Si12O23 in P1 | r2SCAN meta-GGA | calculated E_g 6.2 eV
ZrIrBi in F-43m | HSE06 hybrid DFT | calculated E_g 1.0 eV
YTlTe₂ in R3m | r2SCAN+rVV10 | calculated E_g 0.7 eV
chalcopyrite zinc silicon phosphide | HSE06 hybrid DFT | calculated E_g 2.0 eV; vs measured: band gap = 2.07 eV (experimental pseudodirect gap quoted from Landolt-Börnstein)
Li2Mg2In in R3m | r2SCAN meta-GGA | calculated E_g 0.0 eV
SnCs₂As₂ in Ibam | r2SCAN meta-GGA | calculated E_g 1.3 eV
ZrMg₃N₃F in Pm3̄m | HSE06 hybrid DFT | calculated E_g 2.7 eV
lithium strontium germanate in I4̄2m | r2SCAN meta-GGA | calculated E_g 5.0 eV
La₂H₅ in P4/mmm | r2SCAN meta-GGA | calculated E_g 0.0 eV
Zn₂MgPbTe₄ in R3m | HSE06 hybrid DFT | calculated E_g 2.1 eV
NbRbB₂O₆ in Pmn2₁ | HSE06 hybrid DFT | calculated E_g 4.8 eV
CdBe3Te4 in I-42m | HSE06 hybrid DFT | calculated E_g 2.7 eV
ScO(OH) in Pmn21 | HSE06 hybrid DFT | calculated E_g 6.3 eV
AgLiCl₂ in P4/mmm | HSE06 hybrid DFT | calculated E_g 2.9 eV
ThBi₂B₂O₈ in R3̄m | HSE06 with spin-orbit coupling | calculated E_g 3.8 eV
ordered ThSbTe₀.₅Se₀.₅ in P4mm | r2SCAN+rVV10 | calculated E_g 0.0 eV
Pd2OCl2 in I41/amd | DD-r2SCANH with spin-orbit coupling | calculated E_g 2.5 eV
PtI2Br2 in Cmmm | HSE06 hybrid DFT | calculated E_g 0.0 eV
BaSn₄O₈B₂ in C2/c | r2SCAN meta-GGA | calculated E_g 1.4 eV
MgCs₂Br₄ in Fd3̄m | r2SCAN meta-GGA | calculated E_g 4.3 eV
RbAuI₄O₁₂ in C2 | HSE06 hybrid DFT | calculated E_g 3.7 eV; vs measured: band gap = 2.5 eV
K4H3Cl in Pm-3m | HSE06 hybrid DFT | calculated E_g 4.4 eV
Ga₂Ba₅Se₈ in Cmce | HSE06 hybrid DFT | calculated E_g 2.9 eV
LaAgO2 in R-3m | DD-r2SCANH with spin-orbit coupling | calculated E_g 4.9 eV